Computed values

spinel Ti₂LiO₄ / DFT (r2SCAN) / lattice constant a 8.381 Å [experiment: a = 8.403 Å (normal spinel, powder x-ray diffraction)]
rhombohedral bismuth ferrite (space group R3c) / r2SCAN+rVV10 / spin moment of Fe 3.74 μB [experiment: ordered moment = 4.11 μB (rhombohedrally distorted perovskite, single crystal, for Fe)]
YBCO (Ba2YCu3O7) / DFT-LDA / bulk modulus 148 GPa [experiment: bulk modulus = 125 GPa (adiabatic; optimal oxygen content, O7-δ)]
strontianite (strontium carbonate) / PBE0 / formation energy -2.38 eV per atom [experiment: formation enthalpy = -1220.1 kJ/mol (298 K)]
indium(I) bromide (space group Cmcm) / r2SCAN0 / calculated band gap 2.49 eV [experiment: band gap = 2.13 eV (an indirect exciton gap, at 2 K, by wavelength-modulated absorption, on a single crystal)]
silver iodate (space group Pca2₁) / optB86b-vdW / volume 15.2 Å³ per atom [experiment: volume = 15.94 Å³/atom (diffraction)]
AlB2-type uranium diboride / DFT-LDA / volume 10.5 Å³ per atom [experiment: volume = 11.28 Å³/atom (diffraction)]
hcp Y (space group P63/mmc) / LAK / longitudinal speed of sound 4.42 km/s / transverse speed of sound 2.64 km/s / Debye temperature 265 K [experiment: longitudinal speed of sound = 4.3 km/s, transverse speed of sound = 2.38 km/s (293 K), Debye temperature = 214 K (hexagonal)]